* rock salt niobium carbide [Fm-3m, No. 225]: GGA-PBE E_f -0.62 eV/atom [expt.: formation enthalpy = -33.2 kcal/mol, or -0.72 eV/atom (298 K)]
* BaSrZr2O6 [P4/mmm, No. 123], under 3 GPa pressure: r²SCAN length of lattice vector a 5.876 Å, c lattice constant 4.153 Å, density ρ 5.830 g/cc, mean NN distance 2.247 Å, minimum distance from Ba to its nearest neighbors 2.938 Å, largest Ba–ligand distance in the first coordination shell 2.955 Å
* MgCd4Zn3O8 [Pm, No. 6], uniaxial strain ∥ [001]: +1.2%: DFT-LDA electron band mass 0.09 m_0
* Pt2S3Se [P3m1, No. 156], at the lattice parameters of Sn2S3Se: PBE+D3(BJ) (remark: doubtful: the gap is so narrow that the bands may be inverted) electron band mass 0.58 m_0
* NbSiC2 [P63mc, No. 186], at the lattice parameters of TiSiC2: GGA-PBE mean NN distance 1.928 Å, mean distance d_avg of the 4 nearest atoms from the Nb site 2.050 Å
* Pb2CdSeTe2 [I4mm, No. 107]: r²SCAN mean atomic volume 30.9 Å³/atom
* Co2NiCu [Cm]: r²SCAN density of states within about 0.2 eV of the Fermi energy 0.909 states/eV per atom, Fermi velocity averaged over the Fermi surface 2.993 10⁵ m/s, spin polarization ratio near the Fermi energy -68.30 %, maximum local spin moment 1.956 Bohr magnetons
* HgCd3S2Te2 [P3m1, No. 156]: PET-OMat-S (machine-learned potential) (remark: without LO-TO splitting) highest-frequency Γ mode without LO–TO splitting 264 cm^-1
* Mg2ZnCdO4 [P-4m2], +2% uniaxial strain along [110]: RPBE calculated min. direct gap 1.369 eV
* InGaO3 [R32, No. 155], R3 ordered phase, 75% dissimilar pairs: GGA-PBE calculated band gap 1.38 eV [expt.: InGaO3 (β-Ga2O3 type, C2/m): band gap = 3.3 eV (approximate)]
* PtNi2Al3 [Fmm2, No. 42], uniaxial strain ∥ [100]: +2.4%: GGA-PBEsol density of states within about 0.2 eV of the Fermi energy 0.391 states/eV per atom, E_strained − E_unstrained 4.703 meV per atom, σ_uniaxial (tensile > 0) 4.646 GPa
* SiGe [P21/m]: CHGNet 0.3.0 (machine-learned potential) mean atomic volume 22.1 Å³/atom
* SiO2 [P6222], +1.2% biaxial strain in the (10-10) plane: mBJ calculated band gap 8.10 eV [expt.: unstrained SiO2 (phase not stated): band gap = 9.0 eV (300 K)]
* ScLa2InO6 [R3, No. 146]: r²SCAN density ρ 6.386 g/cc, mean NN distance 2.159 Å, length of lattice vector a 5.821 Å, c lattice constant 14.19 Å, mean distance d_avg of the 6 nearest atoms from the La site 2.516 Å
* Hf2VTiN4 [Cmmm, No. 65]: DFT-LDA density of states within about 0.2 eV of the Fermi energy 0.430 states/eV per atom, spin polarization ratio near the Fermi energy -0.61 %, maximum local spin moment 1.038 Bohr magnetons
* TiO2 [P42/nmc]: GW (G₀W₀@LDA) calculated min. direct gap 3.907 eV [expt.: TiO2 (anatase, I41/amd): smallest direct gap = 3.98 eV (experiment quoted from earlier work)]
* Sc2TiAlO6 [P4/mmm]: GGA-PBE density ρ 4.088 g/cc, mean NN distance 1.979 Å, length of lattice vector a 3.760 Å, c lattice constant 7.491 Å, mean distance d_avg of the 12 nearest atoms from the Sc site 2.661 Å
* TiSi2O6 [C2, No. 5]: r²SCAN total (electronic + ionic) dielectric constant 5.4
* Sc2O2Se [I4/mmm, No. 139]: DFT-LDA direction-averaged hole mass mh (harmonic mean) 0.465 m_0
* β-silicon nitride, under 9 GPa pressure: PBE+D3(BJ) calculated band gap 4.24 eV [expt.: Si3N4 (amorphous) at ambient pressure: band gap = 4.8 eV (photoelectron spectroscopy)]
* cubic BaMoO3, under 6 GPa pressure: GGA-PBE (remark: without LO-TO splitting) highest-frequency Γ mode without LO–TO splitting 570 cm^-1
* Li3VF6 (lithium hexafluorovanadate(III)) [R-3, No. 148]: GGA-PBE maximum local spin moment 1.857 Bohr magnetons
* SnMgO2 [P21/m, No. 11], -1% equibiaxial strain in (001): PET-OMAD-S (machine-learned potential) E_strained − E_unstrained 0.347 meV per atom, mean in-plane normal stress in the tension-positive convention -0.343 GPa
* AlGaO3 [R3c, No. 161], uniaxial strain ∥ [0001]: -0.5%: GGA-PBEsol length of lattice vector a 4.898 Å, c lattice constant 13.14 Å, density ρ 5.280 g/cc, mean NN distance 1.885 Å, minimum distance from O to its nearest neighbors 1.877 Å, largest O–ligand distance in the first coordination shell 2.092 Å
* Cd3GeS4 [R3m, No. 160]: GGA-PBEsol mean atomic volume 19.6 Å³/atom
* Zr (zirconium) [Ibam, No. 72]: r²SCAN mean atomic volume 23.5 Å³/atom [expt.: Zr (Im-3m): volume = 23.72 Å³/atom (diffraction)]
* HfTiN [Cmmm, No. 65]: GGA-PBEsol density of states within about 0.2 eV of the Fermi energy 0.451 states/eV per atom
* GaAlN2 [R3m, No. 160]: PET-MAD-S 1.6 (machine-learned potential) mean atomic volume 10.9 Å³/atom
* Pb2HfZrO6 [P4/mmm, No. 123]: GGA-PBE (remark: doubtful: it includes the strain energy of another functional's geometry) E_f -2.52 eV/atom
* TiZn2 [P63/mmc], on the lattice of TiMn2: GGA-PBE (remark: doubtful) magnetization M 0.36 μB per atom
* Sr3CdFe2O6 [C2/m], +1.6% biaxial strain in the (100) plane, other dimensions held: PW91 (remark: doubtful) density of states within about 0.4 eV of the Fermi energy 0.273 states/eV per atom, spin polarization ratio near the Fermi energy -53.79 %
* BaFI [P4/nmm], on the lattice of BaFBr: GGA-PBEsol total (electronic + ionic) dielectric constant 8.0